1. KBi2 (space group Fd-3m), (331) surface: r²SCAN+rVV10 surface energy 0.34 J/m²
2. RbNa7Co2O6 (space group C2/m): r²SCAN+U volume 15.6 Å³ per atom; vs experiment: volume = 15.90 Å³/atom (diffraction)
3. CdCu$_2$O$_4$ (space group I4$_1$/a): AMSET without the carriers' screening of phonons (r²SCAN's bands fitted to HSE06's, with spin-orbit coupling) mobility of electrons at 300 K by AMSET 27 cm²/(V s), peak power factor with electrons at 300 K by AMSET 8.7 μW/(cm K²), Seebeck coefficient with 10¹⁹ electrons per cm³ at 300 K by AMSET -363 μV/K, peak figure of merit with electrons at 300 K for an assumed lattice 0.21, mobility of electrons at 300 K by AMSET along the second-best axis 36 cm²/(V s), rate at which polar phonons scatter electrons in the pure crystal at 300 K 41.6 per ps
4. PdSnSe (space group P213), (100) surface: r2SCAN work function 5.00 eV
5. Ta5Ga3 (space group I4/mcm), (112) surface: r2SCAN work function 4.16 eV
6. Ti2V(PO4)3 (space group Cmcm): r²SCAN+U bulk modulus 110 GPa
7. Ti2Ni2Sn (space group P42/mnm): r²SCAN+rVV10 volume 14.5 Å³ per atom
8. Fe$_5$Ge$_2$ (space group C2/m): r2SCAN shear modulus 55 GPa, Young's modulus 147 GPa
9. PdCaSi (space group P2$_1$/c): r2SCAN magnetic moment 0.00 μB per atom
10. CoSr$_4$SbO$_8$ (space group Cmmm): r²SCAN+U+rVV10 shear modulus 67 GPa, Young's modulus 170 GPa
11. Hf3Ge (space group P42/n): r2SCAN ratio of the second-greatest to the greatest of the three principal plasma energies 0.51, share of sunlight that a flat surface absorbs 46 %, transmittance of daylight through a film 10 nm thick 27 %, plasmonic quality −ε1/ε2 at 633 nm 0.00, reflectance at 633 nm 52 %, contrast of the reflectance between polarisations at 633 nm 1 points
12. Sc3Co2Ge3 (space group Cmcm): PBEsol volume 15.9 Å³ per atom; vs experiment: volume = 16.76 Å³/atom (diffraction)
13. GaSiO3 (space group I41/a): r²SCANh (remark: without LO-TO splitting) highest zone-center phonon 1184 cm⁻¹
14. Sc2ZrTe4 (space group C2/m): r²SCAN+rVV10 density 5.82 g/cm³, energy above competing phases 30 meV/atom, cohesive energy 4.80 eV/atom, states at Fermi level 0.23 per eV per atom
15. TaCu$_2$TlS$_4$ (space group Ama2): an optimally tuned hybrid (PBE-based) tuned share of exact exchange at short range 25.5 %, spread of the Wannier function that it's tuned on 2.37 Å²
16. CuBa (space group Cmcm): r²SCAN+rVV10 plasma frequency along a 3.15 eV, plasma frequency along b 3.14 eV, plasma frequency along c 3.84 eV, highest plasma frequency of any direction 3.84 eV
17. Zn4OS3 (space group P-43m): PBEsol, with HSE06's band energies ambipolar mobility 59 cm²/(V s)
18. TaIr4Al3 (space group P4/mmm): r2SCAN spin polarisation of the current, negative for the minority spin 0.00 %, lowest plasma frequency of any direction 1.29 eV, highest plasma frequency of any direction 5.84 eV, resistivity times mean free path 10.6 10⁻¹⁶ Ω m², resistivity times mean free path, along the best axis 7.3 10⁻¹⁶ Ω m², resistivity times mean free path, along the worst axis 135.9 10⁻¹⁶ Ω m²
19. Cs$_{12}$S$_3$I$_5$ (space group P$\bar{6}$2m): r²SCAN+rVV10 magnetic moment 0.00 μB per atom
20. CuGeAsTe (space group R3m): r2SCAN shear modulus 22 GPa, Young's modulus 59 GPa
21. RbAs (space group P2$_1$2$_1$2$_1$): HSE06 magnetic moment 0.00 μB per atom
22. WSn$_2$O$_5$ (space group P2$_1$/c): AMSET (on r²SCAN's bands) mobility of electrons in the photodiode 4.2 cm²/(V s), mobility of holes in the photodiode 2.9 cm²/(V s)
23. Bi$_4$Au$_3$Sm$_3$ (space group I$\bar{4}$3d): HSE06 density 11.84 g/cm³, energy above competing phases -71 meV/atom
24. IrBiBa$_2$O$_6$ (space group R$\bar{3}$), (111) face: r2SCAN surface energy 0.60 J/m²
25. Zr$_2$O (space group P$\bar{3}$m1): r2SCAN volume 16.1 Å³ per atom
26. MgBiO$_3$ (space group P2$_1$/c): r²SCAN with the gap of HSE06, with independent particles film's extinction coefficient k at 193 nm 1.07, film's refractive index n at 193 nm 2.40
27. YP (space group Fm$\bar{3}$m): a learned potential, Reuss's bound at 300 K, on a structure that the potential relaxed and DFT didn't Reuss bulk modulus at 300 K by a learned potential 91.7 GPa
28. SnPbO$_3$ (space group R$\bar{3}$): r²SCAN+rVV10 lattice thermal conductivity in its best direction at 300 K by the Boltzmann equation in r2SCAN 11.88 W/(m K)
29. ScGd$_3$O$_6$ (space group Cmc2$_1$): Boltzmann equation in the hybrid HSE06 (remark: without scattering by spins) ratio of the best direction's lattice thermal conductivity to the worst's at 300 K by the Boltzmann equation in HSE06 1.49, lattice thermal conductivity in HSE06 at 300 K in the worst direction 2.81 W/(m K), mean lattice thermal conductivity at 300 K by the Boltzmann equation in HSE06 3.34 W/(m K)
30. NaNO$_2$ (space group Imm2): r2SCAN (remark: without LO-TO splitting) highest zone-center phonon 1367 cm⁻¹; vs experiment: highest zone-centre phonon = 1320 cm⁻¹ (ferroelectric, 298 K, nu1 internal mode, A1; only TO frequencies listed)
31. Co6Zn5In (space group P2/m): r2SCAN volume 12.8 Å³ per atom
32. In$_2$BaO$_4$ (space group Pnma): r²SCAN+rVV10 (remark: without LO-TO splitting) highest zone-center phonon 560 cm⁻¹